First-principles data

[PET-OMAD-S (machine-learned potential)] W2MoSi6 in #21, under biaxial strain of +0.5% in the (100) plane (remark: without LO-TO splitting): top zone-centre optical mode = 404 1/cm
[DFT (PBE)] Nb3VC2 in #156, under +3.6% shear between [0001] and [11-20] (remark: without LO-TO splitting): top zone-centre optical mode = 637 1/cm
[r2SCAN+rVV10] rock-salt sodium bromide, under biaxial strain of -1.2% in the (001) plane (remark: doubtful; without LO-TO splitting): top zone-centre optical mode = 198 1/cm [measured: NaBr (Fm-3m): highest zone-centre phonon 135 cm⁻¹ (film, far-infrared transmission)]
[DFT-LDA] α-PbO2-type stannic oxide in #60 (remark: without LO-TO splitting): top zone-centre optical mode = 735 1/cm [measured: SnO2 (rutile, P42/mnm): highest zone-centre phonon 776 cm⁻¹ (B2g Raman)]
[DFT (PBEsol)] MgPb2TeO6 in #225, under biaxial strain of +0.75% in the (001) plane (remark: without LO-TO splitting): top zone-centre optical mode = 747 1/cm [measured: unstrained MgPb2TeO6 (Fm-3m): highest zone-centre phonon 761 cm⁻¹ (powder, Raman)]
[PET-OMat-S (machine-learned potential)] Mn2NiS2Se in #156 (remark: without LO-TO splitting): top zone-centre optical mode = 271 1/cm
[PET-OMAD-S (machine-learned potential)] Sn2CGe in #115, at 6 gigapascals (remark: without LO-TO splitting): top zone-centre optical mode = 531 1/cm
[PET-OMat-S (machine-learned potential)] NiInSn in #8 (remark: without LO-TO splitting): top zone-centre optical mode = 181 1/cm
[PET-MAD-S 1.6 (machine-learned potential)] Cd2Ag3In3 in #187 (remark: without LO-TO splitting): top zone-centre optical mode = 151 1/cm
[DFT (PBEsol)] ordered Sc0.5Al0.5YN2 in #111 (remark: without LO-TO splitting): top zone-centre optical mode = 601 1/cm
[MACE-MPA-0 (machine-learned potential)] YHfZr2 in #156 (remark: without LO-TO splitting): top zone-centre optical mode = 123 1/cm
[DFT (PBE)] MgCdZnTe3 in #156, +1% biaxial strain parallel to (0001), zero out-of-plane strain (remark: without LO-TO splitting): top zone-centre optical mode = 249 1/cm
[MACE-MPA-0 (machine-learned potential)] ordered Mg0.5Zn0.5Sc2O4 in #216 (remark: without LO-TO splitting): top zone-centre optical mode = 588 1/cm
[SevenNet-0 (machine-learned potential)] LuZnTlC2 in #115 (remark: without LO-TO splitting): top zone-centre optical mode = 488 1/cm
[DFT (PBEsol)] MgZn2S2Se in #156 (remark: without LO-TO splitting): top zone-centre optical mode = 356 1/cm
[PET-OMAD-S (machine-learned potential)] TaSiGe2 in #115 (remark: without LO-TO splitting): top zone-centre optical mode = 343 1/cm